DFT results

DFT (LDA) run on β-InSe, (0001) in-plane biaxial strain of -4.5% (remark: without LO-TO splitting) finished: highest phonon wavenumber at q = 0 (without LO–TO splitting) = 247 1/cm; vs measured: unstrained InSe (P63/mmc): highest zone-centre phonon 227 cm⁻¹ (micro-Raman at room temperature)
DFT (r2SCAN) run on Fe₃Ni₂ intermetallic (C2/m) finished: net magnetization = 1.92 Bohr magnetons per atom; vs measured: Fe0.6Ni0.4 (alloy, Fm-3m): saturation moment per atom 1.82 μB